DFT results

PET-MAD-S 1.6 (machine-learned potential) gives tetragonal Mg₂ZnO₃ (I4/mmm) (+2.4% uniaxial strain along [110]) a mean lattice thermal conductivity at 300 K of 15.03 W/(m K), a lattice thermal conductivity across the c axis at 300 K of 16.19 W/(m K) and a mean lattice thermal conductivity at 300 K with a single isotope of each element of 15.43 W/(m K).
PBEsol on HSE06 bands+SOC predicts that orthorhombic Al₂STe₂ (Imm2) has an electron mobility at 300 K (mean over directions) of 100.8 cm²/(V s) and a hole mobility at 300 K (mean over directions) of 41.26 cm²/(V s).
SCAN predicts that hexagonal YZnAs (P6̄m2) has a density of states within about 0.2 eV of the Fermi level of 0.182 states/eV per atom and a mean Fermi velocity of 4.829 10⁵ m/s.
DFT-PBEsol predicts that trigonal YAlN₂ (P3m1) has an elastic constant C13 of 113.9 GPa, an elastic constant C33 of 206.1 GPa, an elastic constant C44 of 34.99 GPa, a Poisson's ratio (Hill average) of 0.360, a longitudinal speed of sound in a polycrystal of 6.779 km/s and a transverse speed of sound in a polycrystal of 3.166 km/s.
DFT-r2SCAN predicts that NaHgSbS4 (I-4) (on the lattice of NaHgPS4) has a static permittivity of 11.2.
DFT-r2SCAN predicts that tetragonal Li₂ScBS₄ (I4̄) has a lattice constant a of 5.502 Å, a lattice constant c of 10.07 Å, a density of 2.156 g/cm³ and a mean distance to the nearest neighbour of 2.143 Å.
PET-OMAD-S (machine-learned potential) predicts that orthorhombic CaAuZn₂Sn (Fmm2) has a volume of 20.8 Å³ per atom.
PET-OMAD-S (machine-learned potential) gives Cu3In2GaTe6 (Cm) a shear modulus (Hill average) of 18.13 GPa, a Young's modulus (Hill average) of 48.31 GPa, a highest zone-centre vibration of the computed cell of 221.2 cm⁻¹, an energy of mixing from CuGaTe2 and CuInTe2 in the R3m structure of -0.703 meV/atom, a Poisson's ratio (Hill average) of 0.332 and a longitudinal speed of sound in a polycrystal of 3.453 km/s.
PBEsol+DMFT predicts that trigonal HfTi₂Ir₉ (P3̄m1) has a largest lasting moment of a d shell in the paramagnet of 0.044 μB, a largest instantaneous moment of a d shell of 1.562 μB and a mass enhancement of the quasiparticles of 1.010.
DFT-HSE06 gives rhombohedral Zr₂Ir₃Cd₂ (R3̄m) a volume of 18.8 Å³ per atom.
r2SCAN+rVV10 predicts that 2H-VSe₂ has a lowest optical phonon at the zone centre (negative if imaginary) of 23.14 cm⁻¹.
BEEF-vdW predicts that rutile SnO₂ (P4₂/mnm) (+0.8% uniaxial strain along [110]) (remark: without LO-TO splitting) has a top optical phonon of 696 cm⁻¹. When unstrained SnO2 (rutile, P42/mnm) is measured, the highest zone-centre phonon is 779.2 cm⁻¹ (powder, Raman).
DFT-r2SCAN predicts that tetragonal BeZnO₂ (I4̄2d) (+1.5% biaxial strain in the (100) plane, other dimensions held) has a mean distance to the nearest neighbour of 1.756 Å, a shortest distance from Be to its first shell of neighbours of 1.678 Å and a longest distance from Be to its first shell of neighbours of 1.682 Å.
optB88-vdW gives tetragonal TiAl₄ (I4/m) a volume of 16.3 Å³ per atom.
DFT-r2SCAN predicts that tetragonal Al₂Se₅ (I4/m) (+1% uniaxial strain along [100]) (remark: without LO-TO splitting) has a top optical phonon of 416 cm⁻¹.
WC gives tetragonal Y₃MoRu₄ (P4/mmm) a density of states within about 0.2 eV of the Fermi level of 0.622 states/eV per atom.